Simulation summary

- Zr₂ZnIn intermetallic (#139), (100) surface plane, 8.7 Å film: DFT-PBEsol work function φ 3.86 eV
- PbGeAs₄Te₈ (#8): DFT (LDA) (remark: doubtful: it includes the strain energy of another functional's geometry) mixing enthalpy with respect to R3m GeAs₂Te₄ and R3m PbAs₂Te₄ 16.04 meV atom⁻¹
- Th₂S₂SeH₂ (#166), isolated sheet, 2 layers: r²SCAN+rVV10 CBM effective mass 0.66 mₑ
- CuGaSe₂ (copper gallium diselenide) (#121): PET-MAD-S 1.6 (machine-learned potential) bulk modulus 31 GPa [experiment: CuGaSe2 (chalcopyrite, I-42d): bulk modulus 71 GPa]
- SrCa₂YPt intermetallic (#123), neutral calcium monovacancy (V_Ca) (site 2 of 2), 30-atom cell: HISS D(E) averaged from about 0.4 eV below to about 0.4 eV above E_F 0.691 states/eV per atom
- Hf₅Co₂Pt intermetallic (#69), iridium substitutional on cobalt (Ir_Co), 1 in 8: r²SCAN+rVV10 (remark: doubtful: it includes the strain energy of another functional's geometry) ΔE_sub -1.38 eV
- TaPt2S3Se3 (Cm), sheet, 1 layer: DFT (r2SCAN) D(E) averaged from about 0.2 eV below to about 0.2 eV above E_F 0.362 states/eV per atom
- LaGaAl intermetallic (#194), germanium substitutional on aluminum (Ge_Al), 1 in 8: rev-vdW-DF2 D(E) averaged from about 0.4 eV below to about 0.4 eV above E_F 0.551 states/eV per atom
- Ti₂VO₆ (titanium vanadium oxide) (#21), indium substitutional on vanadium (In_V), 1 in 4: DFT (LDA) D(E) averaged from about 0.4 eV below to about 0.4 eV above E_F 0.289 states/eV per atom, electron spin polarization in an energy window around E_F 30.46 %, total magnetic moment per cell 1.974 Bohr magnetons, max. atomic spin moment m_s 1.248 Bohr magnetons
- LiCrSe₂ (lithium chromium selenide) (#166), (112̄0) surface plane, 3.7 Å film: hybrid DFT (HSE06) max. atomic spin moment m_s 3.348 Bohr magnetons
- wolframite-type nickel molybdate, antimony substitutional on molybdenum (Sb_Mo), 1 in 4: HISS (remark: not the ground state; doubtful) theoretical maximum gap around the Fermi energy 1.911 eV [experiment: undoped NiMoO4 (P2/c): band gap 1.7 eV (polycrystal, 295 K, optical reflectance edge)]
- chalcopyrite silver aluminum sulfide (#122), indium substitutional on silver (In_Ag), 1 in 8: BEEF-vdW ΔE_sub 0.78 eV
- Sr₂TiTaO₆ (strontium titanium tantalum oxide) (#225), neutral strontium-on-titanium antisite (Sr_Ti), 40-atom cell, from the pure elements: DFT-PBEsol E_f 5.29 eV
- Mn₄AlC₂As (#187), nitrogen substitutional on carbon (N_C), 1 in 8: PBEsol+DMFT maximum long-time d-shell magnetic moment in the paramagnetic phase 1.415 Bohr magnetons, largest unscreened (instantaneous) d-shell local moment 2.333 Bohr magnetons
- Ti₂Au intermetallic (#139), neutral interstitial hydrogen (Hᵢ), 27-atom cell: hybrid DFT (HSE06) D(E) averaged from about 0.4 eV below to about 0.4 eV above E_F 0.441 states/eV per atom
- Ga₆N₃P₂As (#21): hybrid DFT (HSE06) formation energy -0.32 eV per atom